HSE06 gives Mg2RuH6 (space group Fm-3m) a calculated energy band gap of 4.56 eV.
TASK predicts that Cd2Fe3Tl (space group P4/mmm) has a calculated energy band gap of 0.00 eV.
HSE06 gives CaIn2SiO6 (space group Cc) (at 8 GPa) a calculated energy band gap of 3.95 eV.
r2SCAN gives Si5Sn7 (space group Pm) a calculated energy band gap of 0.00 eV.
HSE06 gives GaInO6ScTi (space group R3) (constrained to the ScInGaCrO6 lattice) (remark: doubtful) a calculated energy band gap of 1.72 eV.
WC gives BV2 (space group I4/mcm) (at a pressure of 20 GPa) a calculated energy band gap of 0.00 eV.
M06-2X gives C5H5F3Zr (space group P2_1/m) (at a pressure of 1.5 GPa) a calculated energy band gap of 8.13 eV.
GW (G0W0@HSE06) gives La2Mg3O6 (space group R3m) a calculated energy band gap of 2.78 eV.
LDA gives a two-dimensional structure of CoFeIP (remark: doubtful) a calculated energy band gap of 0.00 eV.
PBEsol gives Al7P4Sb3 (space group R3) ((11-20) biaxial strain, ε = -2%) a calculated energy band gap of 0.90 eV.
HSE06 predicts that Ca2Cu3Ga4Ni (space group P-4m2) has a calculated energy band gap of 0.00 eV.
PBE0@PBE gives AlGa2P3 (space group Cm) ((010) biaxial strain, ε = +2%) a calculated energy band gap of 2.65 eV.
HSE06 predicts that C5RuSe5 (space group C2/c) has a calculated energy band gap of 1.79 eV.
RS-DDH gives C2H6N4Se2 (space group P2_1/c) a calculated energy band gap of 2.96 eV.
SCAN0 predicts that Hg5S2Te3 (space group I-4m2) has a calculated energy band gap of 0.30 eV.
SOGGA predicts that SeTeZr (space group C2/m) (+1.6% strain along [010], no Poisson relaxation) has a calculated energy band gap of 0.00 eV.
OFR2 predicts that VRuPdSi3 (space group Pmm2) has a calculated energy band gap of 0.00 eV.
DSH predicts that Zr2N2O (space group I4/mmm) (+2% biaxial strain in the (100) plane) has a calculated energy band gap of 3.49 eV.
PBE0 predicts that HfO7Sr3Ti (space group I4mm) ((110) biaxial strain, ε = +2.25%) has a calculated energy band gap of 3.97 eV.
DD-r2SCANH predicts that Cs4CuKO2Te (space group P4/mmm) (constrained to the Cs4KCuO2Se lattice) has a calculated energy band gap of 3.03 eV.
HSE06 gives BaBiSe3 (space group P-1) (remark: doubtful: the k-points may have missed a band edge, or a crossing of bands) a calculated energy band gap of 0.35 eV. Experiment gives BaBiSe3 (orthorhombic BaBiSe3 type, P212121) a band gap of 0.9 eV (powder, 300 K, diffuse reflectance).
r2SCAN gives Sr3Sb2O8 (space group R-3m) (+2% biaxial strain in the (0001) plane, other dimensions held) a calculated energy band gap of 3.21 eV.
HSE06+D3 gives C14H8N2Se3 (space group Pca2_1) a calculated energy band gap of 1.93 eV.
HSE06 predicts that Ge2Sn2S3Te (space group Cm) has a calculated energy band gap of 0.45 eV.